formula & space group & system & expt. & theory & remark & bulk modulus [GPa] \\
\hline
BST50 & R3m, rhombohedral & - & - & PBEsol & - & 138 \\
Zr$_3$Nb$_3$Ir$_2$ & Pmm2, orthorhombic & keeping the Ti$_3$Nb$_3$Ir$_2$ lattice & - & PBEsol & - & 297 \\
Al$_2$CS & R-3m, rhombohedral & - & - & PET-MAD-S 1.6 (machine-learned potential) & - & 142 \\
MgNiGa & I4mm, tetragonal & keeping the MgPdGa lattice & - & PET-OMat-S (machine-learned potential) & - & 46 \\
Mo$_3$Ir$_2$Ni & P-6m2, hexagonal & - & - & r2SCAN & - & 295 \\
ordered Ge$_{0.5}$Si$_{0.5}$O$_2$ & Cmmm, orthorhombic & keeping the SnSiO$_4$ lattice & - & MACE-MPA-0 (machine-learned potential) & - & 103 \\
Fe$_5$Si & Cmmm, orthorhombic & - & - & PET-OMat-S (machine-learned potential) & - & 154 \\
CoAg2PdIn2 & P3m1 & - & - & PET-OMat-S (machine-learned potential) & - & 97 \\
VPd3 & Pm-3m & - & VPd3 (I4/mmm): bulk modulus 180.3 GPa (ultrasonic sound velocities at 10 MHz) & MEAM (force field) & - & 221 \\
Sn$_2$GePb & P-6m2, hexagonal & - & - & PET-OMAD-S (machine-learned potential) & - & 40 \\
WPtGe & Pnma, orthorhombic & - & - & r2SCAN & doubtful: the cell's symmetry or starting geometry may have kept it from a lower structure & 243 \\
TiTaNbCo & F-43m, cubic & keeping the TiTaMoCo lattice & - & MACE-MPA-0 (machine-learned potential) & - & 261 \\
Ta2W3 & I4/mmm & - & - & EAM (force field) & - & 254 \\
NiAgIn$_4$ & P4/mmm, tetragonal & - & - & SevenNet-l3i5 (machine-learned potential) & - & 56 \\
Cs$_3$CrO$_8$ & I-42m, tetragonal & - & - & SevenNet-0+D3(BJ) (machine-learned potential) & - & 26 \\
LaHBrI & P-3m1, trigonal & keeping the YHBrI lattice & - & r2SCAN+D3(BJ) & - & 46 \\
WV$_2$Ge$_2$Si$_4$ & C2/m, monoclinic & - & - & PET-MAD-S 1.6 (machine-learned potential) & - & 175 \\
Ba$_2$UCrO$_6$ & Fm-3m, cubic & - & - & PBEsol & - & 155 \\
palladium(II) selenide & P6$_3$/mmc, hexagonal & - & - & BEEF-vdW & - & 98 \\
KNaZn$_3$O$_4$ & Cm, monoclinic & - & - & MACE-MPA-0 (machine-learned potential) & - & 73 \\
CaNiCl$_4$ & I4/mcm, tetragonal & - & - & MACE-MPA-0 (machine-learned potential) & - & 35 \\
Sc$_3$Sn & Pm-3m, cubic & - & - & PBEsol & - & 70 \\
Y$_2$Mn$_2$Ga$_2$Ge & C2/m, monoclinic & - & - & PET-OMat-S (machine-learned potential) & - & 75 \\
NbMoRuIr$_5$ & Pmm2, orthorhombic & - & - & PET-OMAD-S (machine-learned potential) & - & 310 \\